Within HSE06 hybrid DFT, orthorhombic Zr$_4$Ti$_2$VBi in Amm2 is found to have a calculated band gap E$_g$ of 0.0 eV.
Within r2SCAN meta-GGA, cubic CoCu$_4$In in F$\bar{4}$3m (-0.8% biaxial strain parallel to (001)) (remark: doubtful: the cells may be in different spin or electronic states, so their differences needn't come from the stated change) is found to have a D$_{calc}$ of 8.936 g/cc, an average nearest-neighbour interatomic distance of 2.515 Å, a shortest In nearest-neighbour distance of 2.814 Å, a largest In–ligand distance in the first coordination shell of 2.957 Å and a strain perpendicular to the (001) plane of 2.439 %.
tetragonal V$_5$IrSi$_2$ in P$\bar{4}$m2 was studied in r2SCAN meta-GGA, where its ΔH$_f$ equals -0.6 eV/atom.
Within r2SCAN meta-GGA, rhombohedral LuInO$_3$ in R3c is found to have a ΔH$_f$ of -2.8 eV/atom.
Within r2SCAN meta-GGA, rhombohedral Zn$_3$CrO$_6$ in R3 is found to have a D$_{calc}$ of 5.391 g/cc, an average nearest-neighbour interatomic distance of 1.834 Å, a unit-cell parameter a of 5.161 Å, a cell parameter along the c axis of 13.79 Å and a mean first-shell distance at the Zn site of 2.069 Å.
Sr4Te3 in R-3m (-0.8% uniaxial strain along [1-100]) was studied in r2SCAN+D3(BJ)-ATM, where its calculated band gap E$_g$ equals 0.0 eV.
monoclinic MnV$_2$S$_2$Se$_2$ in C2/m (moments aligned in the same direction) was studied in DFT-LDA, where its DOS within ~0.4 eV of E$_F$ equals 0.873 states/eV per atom, its spin polarisation in the vicinity of the Fermi level equals -14.84 % and its maximum local spin moment equals 1.723 Bohr magnetons.
Within PET-OMAD-S (machine-learned potential), rhombohedral Sn$_3$Si$_2$ in R3m (+1.6% [11$\bar{2}$0] uniaxial strain, lateral dimensions fixed) is found to have an elastic strain energy of 1.962 meV/atom and a uniaxial stress (+ tensile, − compressive) of 1.362 GPa.
cubic dicesium uranium hexabromide in Fm$\bar{3}$m was studied in r2SCAN meta-GGA, where its mean atomic volume equals 39 Å3/atom.
Mg2Cu in Fm-3m was studied in r2SCAN meta-GGA, where its D$_{calc}$ equals 3.081 g/cc, its average nearest-neighbour interatomic distance equals 2.698 Å, its unit-cell parameter a equals 6.230 Å and its closest interatomic contact involving copper equals 2.698 Å.
Within r2SCAN meta-GGA, orthorhombic LaSc$_3$O$_6$ in Imm2 is found to have a ΔH$_f$ of -3.8 eV/atom.
tetragonal scheelite bismuth vanadium tetraoxide (-1% [001] uniaxial strain) was studied in r2SCAN meta-GGA, where its mean atomic volume equals 13 Å3/atom. Measurements on unstrained BiVO4 (Pbcn) find a volume of 13.46 Å³/atom (diffraction).
Within GGA-PBEsol, tetragonal RhPdIn$_2$ in P4/mmm (P4/mmm ordering, 33% unlike pairs) is found to have a mean atomic volume of 17 Å3/atom.
Within r2SCAN meta-GGA, trigonal Zr$_3$TiC$_2$Sn$_2$ in P3m1 is found to have a unit-cell parameter a of 3.326 Å, a cell parameter along the c axis of 14.43 Å, a D$_{calc}$ of 7.002 g/cc and an average nearest-neighbour interatomic distance of 2.456 Å.
Within MACE-MPA-0 (machine-learned potential), rhombohedral Ta$_3$WGe$_3$ in R3m is found to have a mean atomic volume of 17 Å3/atom.
half-Heusler TiPdGe was studied in DFT-LDA, where its structural energy difference relative to the Pnma form equals 105.5 meV/atom.
Within GGA-PBEsol, orthorhombic HfGe in Immm is found to have a calculated band gap E$_g$ of 0.0 eV. When HfGe (Pnma) is measured, the band gap is 0 eV (metallic, no gap).
tetragonal Cr$_7$Ru in I4/mmm was studied in GGA-PBEsol (remark: doubtful), where its reflectance R at λ = 589 nm equals 66.62 %, its 589 nm refractive index equals 4.475, its 589 nm extinction coefficient equals 4.864, its 193 nm refractive index equals 0.895 and its 193 nm extinction coefficient equals 2.414.
trigonal Y$_2$N$_3$ in P$\bar{3}$m1 was studied in GGA-PBEsol, where its DOS within ~0.2 eV of E$_F$ equals 1.243 states/eV per atom.
Within GGA-PBEsol, KNi2Sb2P2 in Immm is found to have a mean atomic volume of 22 Å3/atom.
hexagonal Ta$_3$Pd$_2$PtIn$_3$ in P$\bar{6}$2m was studied in HSE06 hybrid DFT, where its calculated band gap E$_g$ equals 0.0 eV.
monoclinic bismuth selenide iodide in P2$_1$/m was studied in optPBE-vdW, where its CBM effective mass equals 0.24 m_e.
Ga3Al5PAs7 in R3m (at 4.5 GPa) was studied in HSE06 hybrid DFT, where its calculated min. direct gap equals 2.372 eV.
Within MACE-MPA-0+D3(BJ) (machine-learned potential), monoclinic SrMgBi$_4$O$_8$ in Cm (remark: without LO-TO splitting) is found to have a highest optical phonon frequency at Γ of 667 cm⁻¹.
La2NiAlO6 in R-3 (spins alternating (10-10) planes) was studied in GGA-PBEsol, where its magnetic moment equals 0.0 μB per atom.
C20Br14N4 in P-1 (at 3 GPa) was studied in rVV10, where its mean atomic volume equals 17 Å3/atom.
Within PET-MAD-S 1.6 (machine-learned potential), rhombohedral Ga$_6$AlN$_6$Sb in R3m (remark: without LO-TO splitting) is found to have a highest optical phonon frequency at Γ of 776 cm⁻¹.
Li6Ba4TaNbN8 in C2 was studied in GGA-PBEsol, where its strong-absorption onset (α = 10 μm⁻¹) equals 2.825 eV, its reflectance R at λ = 589 nm equals 23.17 %, its 589 nm refractive index equals 2.856, its 589 nm extinction coefficient equals 0.000, its 193 nm refractive index equals 1.913 and its 193 nm extinction coefficient equals 1.811.
GdYAs2 in R-3m was studied in PET-OMat-S (machine-learned potential), where its lowest Γ-point phonon frequency excluding acoustic modes (imaginary reported as negative) equals 104.1 cm⁻¹.
Within PBEsol+SOC, tetragonal Fe$_2$Ir$_5$Ni$_2$Si in P4/mmm is found to have a calculated band gap E$_g$ of 0.0 eV.
Within HSEsol, triclinic C$_{28}$H$_{12}$F$_4$N$_4$O$_2$S$_2$ in P$\bar{1}$ (at a pressure of 2 GPa) is found to have a calculated min. direct gap of 0.791 eV.
Within GGA-PBEsol, tetragonal TiAgSi$_2$ in P4/nmm is found to have a lowest Γ-point phonon frequency excluding acoustic modes (imaginary reported as negative) of 36.39 cm⁻¹.